Within HISS+SOC, Ba5Mg (P-62m) is found to have a theoretical band gap of 0.00 eV. Ga2Al3PSb4 (R3m) was studied in HSE, where its theoretical band gap equals 0.64 eV. In5Zn (Cmmm) was studied in GGA-PBEsol, where its theoretical band gap equals 0.00 eV. Within HSEsol, zinc silicate (I-42m, tetragonal) is found to have a theoretical band gap of 4.46 eV. In the lab, Zn2SiO4 (willemite, R-3) shows a band gap of 5.4 eV. Within AM05, Bi2VSbO8 (I-4) (at 20 GPa) is found to have a theoretical band gap of 1.90 eV. calcium thioaluminate (R-3m, rhombohedral) was studied in rVV10, where its theoretical band gap equals 1.44 eV. Experiment gives CaAl2S4 (Fddd) a band gap of 4.63 eV (single crystal, 300 K, optical energy gap). Within r²SCAN, Hg3CdSnS5 (R3m, rhombohedral) is found to have a theoretical band gap of 0.46 eV. Within OFR2, AlTiSc2O (P4/mmm, tetragonal) is found to have a theoretical band gap of 0.00 eV. Within HSE, Cd2SnSiP4 (I-4) (-1.2% biaxial strain in the (110) plane) is found to have a theoretical band gap of 2.05 eV. Hg2Mg2S3Se (Pmm2) (on the lattice of Cd2Mg2S3Se) was studied in r²SCAN, where its theoretical band gap equals 1.27 eV. ordered Cu2Sn0.5Si0.5S3 (Cm, monoclinic) was studied in B1WC, where its theoretical band gap equals 1.36 eV. Experimentally, Cu2Sn0.5Si0.5S3 (alloy, Cc) has a band gap of 1.4 eV. Cu3AuMg4 (P4/mmm, tetragonal) was studied in r2SCAN+SOC, where its theoretical band gap equals 0.00 eV. Within TASK, Sr2AgAuBi2 (Cm) is found to have a theoretical band gap of 0.00 eV. Within optB88-vdW, Sc2ZrN2 (R-3m) is found to have a theoretical band gap of 0.00 eV. ordered Sc0.25In0.25Ga0.5N (R-3m, rhombohedral) (biaxial ε∥ = +1.2%, (0001) plane) was studied in SCAN+rVV10, where its theoretical band gap equals 1.75 eV. Within HSE, ordered HgS0.4Se0.4Te0.2 (I-4m2, tetragonal) is found to have a theoretical band gap of 0.00 eV. Within HISS+SOC, NbTa2CN2 (Ama2, orthorhombic) is found to have a theoretical band gap of 0.00 eV. Within RS-DDH, ordered Mg0.25Zn0.75O (Cmmm, orthorhombic) ([100] axis strained uniaxially by -3.6%) is found to have a theoretical band gap of 3.52 eV. Measurements on Mg0.25Zn0.75O (alloy, P63mc) find a band gap of 3.83 eV (film, optical absorption). tetragonal yttrium niobate was studied in DD-RSH-CAM+SOC, where its theoretical band gap equals 6.76 eV. Experimentally, YNbO4 (monoclinic fergusonite, C2/c) has a band gap of 4.56 eV (powder, 300 K, diffuse reflectance). Within sX-LDA, MnSr2O2Cl2 (I4/mmm, tetragonal) is found to have a theoretical band gap of 1.96 eV. Within GGA-PBEsol, ordered Cd0.25Hg0.25Zn0.5Se (P3m1, trigonal) (under 6 GPa pressure) is found to have a theoretical band gap of 0.25 eV. SnPdMg4 (I422, tetragonal) was studied in rMS-RPBEl, where its theoretical band gap equals 0.00 eV. Ga2Pd3B (Pmm2, orthorhombic) was studied in HSE, where its theoretical band gap equals 0.00 eV. Within evGW0@r2SCAN, CGe2Si5 (I-42m, tetragonal) ([110], [001] shear strain component = +2.25%) is found to have a theoretical band gap of 0.77 eV. RuMoW (P4/nmm, tetragonal) was studied in GGA-PBEsol, where its theoretical band gap equals 0.00 eV. TlCaO6I (P312, trigonal) was studied in AK13, where its theoretical band gap equals 2.71 eV. CuIrBa2 (R3m, rhombohedral) (under 0.5 GPa pressure) was studied in SOGGA11, where its theoretical band gap equals 0.00 eV. TiGe3C4 (P3m1) (on the lattice of TiSi3C4) was studied in HSE, where its theoretical band gap equals 1.36 eV. Within HSE06+D3, Mg2AsPSe6 (R3, rhombohedral) is found to have a theoretical band gap of 2.61 eV. ordered CsK0.5Rb0.5Se (P-4m2, tetragonal) was studied in PBEsol+D3(BJ), where its theoretical band gap equals 1.85 eV. Within rev-vdW-DF2, Mo2Zr2C3Si (Imm2, orthorhombic) is found to have a theoretical band gap of 0.00 eV. Rh3V2 (Immm, orthorhombic) (under 12 GPa pressure) was studied in r2SCAN+SOC, where its theoretical band gap equals 0.00 eV.